First-principles data

DFT-LDA gives orthorhombic tungsten tin silicide (WSnSi) (Cmcm) a density of 11.36 g/cm³, a mean distance to the nearest neighbour of 2.707 Å, a lattice constant a of 4.829 Å, a lattice constant b of 8.379 Å, a lattice constant c of 4.777 Å and a mean distance from the Sn site to its 10 nearest neighbours of 2.793 Å.
GGA-PBEsol gives LiZn5O3F5 (R3m) a calculated band gap of 1.9 eV.
GGA-PBEsol gives tetragonal calcium zinc nitride (Ca2ZnN2) (I4/mmm) (+1.6% biaxial strain in the (001) plane) a hole mass (harmonic mean over directions) of 0.765 m_e, an energy relative to the unstrained cell of 4.035 meV/atom and a mean in-plane stress, positive in tension of 2.618 GPa.
PET-OMat-S (machine-learned potential) gives orthorhombic WNbGe2Si2 (Amm2) a volume of 15 Å³ per atom.
revPBE predicts that monoclinic tantalum niobium carbide (Ta8Nb2C5) (C2/m) (remark: doubtful: it includes the strain energy of another functional's geometry) has a formation energy of -0.6 eV per atom.
r²SCAN+rVV10 gives Pd3Pt3GeSi2 (P-6) (on the lattice of Pd3Ni3GeSi2) a density of states within about 0.2 eV of the Fermi level of 0.152 states/eV per atom.
GGA-PBE gives orthorhombic Ga2AsSb (Pmm2) (-1% biaxial strain in the (001) plane) a longest distance from Sb to its first shell of neighbours of 2.677 Å and a strain normal to the (001) plane of 0.868 %.
RPBE predicts that trigonal indium gallium phosphide (InGaP2) (P3m1) (remark: doubtful: it includes the strain energy of another functional's geometry) has a formation energy of -0.3 eV per atom.
HSE06@PBE gives trigonal ZrSSe (P3m1) a calculated band gap of 1.3 eV. In the lab, ZrSSe (alloy, P-3m1) shows a band gap of 1.32 eV (optical absorption).
PBEsol+D3(BJ)-ATM predicts that orthorhombic YAlO3 (yttrium monoaluminate) (Imma) has a longitudinal speed of sound in a polycrystal of 7.963 km/s, a transverse speed of sound in a polycrystal of 4.385 km/s and an elastic Debye temperature of 677.4 K. In the lab, YAlO3 (Pnma) shows a longitudinal speed of sound of 8.13 km/s (at room temperature, from the elastic moduli and density). In the lab, YAlO3 (perovskite structure, Pnma) shows a transverse speed of sound of 4.57 km/s (polycrystal).
GGA-PBEsol gives trigonal niobium aluminum nitride (NbAlN2) (P3m1) (on the lattice of NbVN2) a density of states within about 0.2 eV of the Fermi level of 0.507 states/eV per atom and a mean Fermi velocity of 2.939 10⁵ m/s.
MACE-MPA-0 (machine-learned potential) gives orthorhombic Pb4SSe2Te (Pmm2) a volume of 31 Å³ per atom.
r2SCAN meta-GGA predicts that an atomically thin sheet of GaS (gallium monosulfide) (+6% uniaxial strain in its plane, at right angles to a shortest lattice vector) has an electron affinity of 3.9 eV.
GGA-PBE gives cubic sodium silver oxide (NaAgO) (F-43m) a formation energy of -0.5 eV per atom.
GGA-PBE gives rhombohedral NiCoC2O6 (R-3) (+1.6% biaxial strain in the (10-10) plane) a largest spin moment on one atom of 2.575 μB, an energy relative to the unstrained cell of 2.648 meV/atom and a mean in-plane stress, positive in tension of 3.099 GPa.
MACE-MPA-0 (machine-learned potential) predicts that rhombohedral ZnCoSi2As2 (R3m) (remark: doubtful: it relaxed to a cell whose proportions differ from the given one's by over 8%) has a formation energy of 0.1 eV per atom.
r2SCAN meta-GGA gives tetragonal yttrium lutetium aluminum oxide (YLuAl2O6) (I-42m) (remark: doubtful) a hole mass (harmonic mean over directions) of 1.314 m_e.
GGA-PBE gives hexagonal intermetallic NiCd (P-6m2) (remark: doubtful) a mean Fermi velocity of 4.315 10⁵ m/s.
GGA-PBE gives B2 ruthenium monoaluminide (Pm-3m) (remark: without LO-TO splitting) a highest zone-center phonon frequency of 309 cm⁻¹.
PET-OMAD-S (machine-learned potential) gives trigonal sodium germanide (NaGe2) (P-3m1) an elastic constant C44 of 10.48 GPa, a Poisson's ratio (Hill average) of 0.290, a longitudinal speed of sound in a polycrystal of 3.615 km/s, a transverse speed of sound in a polycrystal of 1.966 km/s and an elastic Debye temperature of 228.2 K.
PBE+U predicts that cubic cobalt cadmium oxide (Co5CdO8) (F-43m) has a largest spin moment on one atom of 2.670 μB.
r2SCAN meta-GGA gives SiO2 (P6222) (-0.5% uniaxial strain along [0001]) a volume of 14 Å³ per atom. When unstrained SiO2 (P6222) is measured, the volume is 13.23 Å³/atom (diffraction).
GGA-PBEsol predicts that cubic vanadium gallium silicide (V6GaSi) (Pm-3) (-1.5% biaxial strain in the (001) plane) has a density of states within about 0.2 eV of the Fermi level of 1.480 states/eV per atom, an energy relative to the unstrained cell of 3.610 meV/atom and a mean in-plane stress, positive in tension of -4.066 GPa.
PET-OMat-S (machine-learned potential) predicts that monoclinic WSMoO9 (P2/m) has a lowest optical phonon at the zone centre (negative if imaginary) of -707.6 cm⁻¹.